Computed values

Formula, Symmetry, Case, Theory, Result, measured
CaO7V3, No. 62, -, "r²SCAN+DMFT at 600 K with no U on the anions, paramagnetic, at long wavelengths", zero-frequency electronic refractive index n(0) within DMFT 2.113, -
Sr6CdSn(BO3)6, R-3, -, r²SCANh, heat of formation -2.84 eV/atom, -
Li2Se4SnZn, No. 121, temperature: 300, "Boltzmann equation in PET-MAD, on a structure that the potential relaxed and DFT didn't", "Tr(κL)/3 at room temperature (BTE, ML interatomic potential) 10.36 W/(m·K); lattice thermal conductivity along the most conductive direction at room temperature from the Boltzmann transport equation with a machine-learned potential 12.61 W/(m·K); lowest principal lattice thermal conductivity (LTC) at room temperature from a phonon BTE calculation with a machine learning potential (MLP) 5.85 W/(m·K); anisotropy factor κ_lat(max)/κ_lat(min) at room temperature from the BTE with MLIP force constants 2.16; Tr(κL)/3 of the isotope-pure crystal at room temperature from the phonon Boltzmann equation with an ML interatomic potential 10.93 W/(m·K); mean relative phonon linewidth at room temperature (BTE, machine-learning potential) 1.07 %", -
Si3Sr2Zn6, No. 189, -, "r²SCAN, from the optical spectrum", free-carrier plasma frequency ωp 2.97 eV, -
Ti4Ni3, R-3, -, r2SCAN, maximum magnetic moment on an individual atom 0.85 μ_B; magnetization 0.00 T; Fermi-level spin polarization magnitude 0.00 %, -
SrTi4O9, Pmmn, (001) surface, r2SCAN, surface energy σ 0.72 J/m^2, -
S2Se2Y3, No. 12, -, r2SCAN, "λ × mean-squared phonon energy from r2SCAN (SOC correction included, if any) 111 meV²; Allen-Dynes logarithmic average frequency ωln (r2SCAN, any SOC correction included) 17.0 meV", -
Mo2O6Ta, No. 136, -, r2SCAN, G 96 GPa; Young's modulus 253 GPa, -
AgZn2AlTe4, I-42m, -, "r²SCAN+rVV10 with the gap of HSE06, with independent particles", maximum principal long-wavelength index of refraction 2.74; single-oscillator energy E0 4.9 eV, -
ordoñezite (O6Sb2Zn), -, -, HSE06, "calculated smallest direct band-gap energy Eg,dir 2.77 eV", "optical gap 3.38 eV (the weak onset of a forbidden direct transition, at an unstated temperature, from a Tauc plot, on a single crystal)"
Sr3Al2O6, I4/mmm, "gap: HSE06, wavelength: 589, thickness: 500", "r²SCAN with independent particles and HSE06's gap, at long wavelengths", n(0) (IPA) 1.80; static birefringence Δn (IPA) 0.024, Sr3Al2O6 (phase not stated): refractive index 1.728 (at 589 nm)
BaSb2Sn, No. 11, -, r²SCAN+rVV10, V/N 34.3 Å3/atom, -